DFT results

Crystal	Symmetry	Functional	Result	experiment
rhombohedral Sn$_3$TeS$_8$	#166	r2SCAN+rVV10	E above hull 34 meV atom⁻¹; cohesive energy 3.48 eV atom⁻¹; crystallographic density D$_x$ 4.32 g/cm^3; formation energy E$_f$ calculated with spin–orbit coupling (SOC) -0.349 eV atom⁻¹	-
monoclinic AgGeIrO$_6$	#15	r2SCAN	average atomic basin volume of silver from Bader analysis 14.9 Å³; average atomic basin volume of germanium from Bader analysis 6.2 Å³; average atomic basin volume of iridium from Bader analysis 10.7 Å³; average atomic basin volume of oxygen from Bader analysis 12.0 Å³	-
cubic LiScNiGe	#216	HSE06	calculated band-gap energy 0.86 eV	-
La2MgAu4Sn3	P-4m2	r2SCAN	real part of the dielectric constant at a wavelength of 633 nm 2.6; imaginary part of the dielectric function at 633 nm 18	-
orthorhombic Ca$_3$Rh$_2$Pt$_2$Ge$_4$	#71	r2SCAN	absorption cross section per particle volume (C$_{abs}$/V) for a small sphere immersed in water, 400 to 700 nm 21 μm²/μm³; absorption cross section per particle volume (C$_{abs}$/V) for a small sphere immersed in water, 700 to 1350 nm 5.8 μm²/μm³	-
monoclinic KHIBr	#6	r2SCAN+rVV10 shifted to the HSE06 gap	direct absorption edge (α = 1 μm⁻¹) 4.99 eV; calculated excess of the optical onset over the energy gap 0.16 eV; direct absorption edge (α = 10 μm⁻¹) 5.30 eV; optical absorption coefficient for vertical transitions at a wavelength of 589 nm 0.00 per μm; ideal solar cell efficiency for a 0.5 μm thick absorber with direct absorption only 0.0 %	-
orthorhombic CuF$_2$	#61	HSE06	largest sphere-integrated Cu moment magnitude 0.82 μB	CuF2 (P21/c): ordered moment = 0.75 μB (for Cu, at 1.9 K, by neutron diffraction, on a powder)
tetragonal ZrNbNi$_2$Ge$_4$	#99	r2SCAN	Zr atomic magnetic moment μ(Zr) 0.13 μB; Nb atomic magnetic moment μ(Nb) 0.09 μB; Ni atomic magnetic moment μ(Ni) 0.51 μB	-
tetragonal Ta$_2$NbGa	#123	r2SCAN	absorption cross section per particle volume (C$_{abs}$/V) for a small sphere immersed in water, 400 to 700 nm 10 μm²/μm³; absorption cross section per particle volume (C$_{abs}$/V) for a small sphere immersed in water, 700 to 1350 nm 3.7 μm²/μm³	-
rhombohedral Rb$_2$AlPu$_3$O$_{12}$	#166	r2SCAN	E above hull 89 meV atom⁻¹; cohesive energy 5.29 eV atom⁻¹; crystallographic density D$_x$ 6.30 g/cm^3; formation energy E$_f$ calculated with spin–orbit coupling (SOC) -2.665 eV atom⁻¹	-
monoclinic Ca$_3$IrZn	#14	r2SCAN	principal EFG component V$_{zz}$ at the Zn site -6.41 ×10²¹ V/m²; electric field gradient asymmetry η at the zinc nucleus 0.24; magnitude of the Zn quadrupole coupling constant 18.9 MHz; position of the highest-frequency peak in the zinc NQR spectrum 5.61 MHz	-
monoclinic RaSr$_4$Se$_5$	#12	r2SCAN+SOC	valence-band split-off energy 0.43 eV; energy separation of the spin-split valence bands 0.00 meV; linear spin-splitting coefficient for holes 0.00 eV Å; spin splitting of the conduction band 0.00 meV; spin-splitting coefficient α$_{CB}$ 0.00 eV Å	-
monoclinic Y$_2$Ag$_2$Te$_3$S	#8	r2SCAN+rVV10	n-type DOS effective mass 1.1 m0; electron effective density of states (Nc) at 300 K 3.1e+19 per cm³; energy separation to the next conduction band 0.46 eV; effective mass of holes 0.42 m0; DOS effective mass m*$_{DOS}$ (holes) 0.40 m0; valence band effective density of states N$_v$ at 300 K 6.4e+18 per cm³	-
Tl3Mn2CrSe6	C2/m	r2SCAN	volume 23.8 Å³/atom	-
cubic Cs$_2$SrHgF$_6$	#225	r2SCAN	volume 20.4 Å³/atom	-
hexagonal Ti$_3$Ta$_2$Ge$_3$	#193	r2SCAN	ρλ along the worst axis 30.4 ×10⁻¹⁶ Ω m²	-
Ba4Au3Ge20	Pm-3n	r2SCAN	ΔE$_f$ -0.36 eV atom⁻¹	-
trigonal Hf(HPO$_3$)$_2$	#147	r2SCAN+rVV10	average atomic basin volume of hafnium from Bader analysis 9.8 Å³; average atomic basin volume of hydrogen from Bader analysis 9.0 Å³; average atomic basin volume of phosphorus from Bader analysis 3.6 Å³; average atomic basin volume of oxygen from Bader analysis 16.5 Å³	-
tetragonal Hf$_2$NiZnN	#129	r2SCAN	principal EFG component V$_{zz}$ at the Ni site -4.35 ×10²¹ V/m²; electric field gradient asymmetry η at the nickel nucleus 0.00; magnitude of the Ni quadrupole coupling constant 17.0 MHz; position of the highest-frequency peak in the nickel NQR spectrum 8.52 MHz; principal EFG component V$_{zz}$ at the Zn site -5.27 ×10²¹ V/m²; electric field gradient asymmetry η at the zinc nucleus 0.00	-
trigonal Cs$_2$AgNpI$_6$	#164	r2SCAN+U	absolute value of the spin moment μ$_S$ at the Np site (SOC included) 3.72 μB; total m$_s$ (with SOC) 3.88 μB per formula unit	-
trigonal Ba$_3$Fe$_2$PdO$_9$	#164	r2SCAN+U	modulus of rigidity 83.0 GPa; Young's modulus 208 GPa; Poisson's ratio 0.25; crystallographic density D$_x$ 6.73 g/cm^3; bulk modulus B 140 GPa; A^U 0.26	-
tetragonal V$_2$MnRh$_9$	#123	r2SCAN	DOS at the Fermi level 0.75 per eV per atom	-
MgHgTe2	P3m1	r2SCAN+SOC	r2SCAN+SOC band gap 0.53 eV	-
Cs3Ce2TbS6	C2/m	r2SCAN+rVV10	shortest Tb–S bond length 2.79 Å; shortest Ce–S bond length 2.87 Å; shortest Cs–S bond length 3.47 Å	-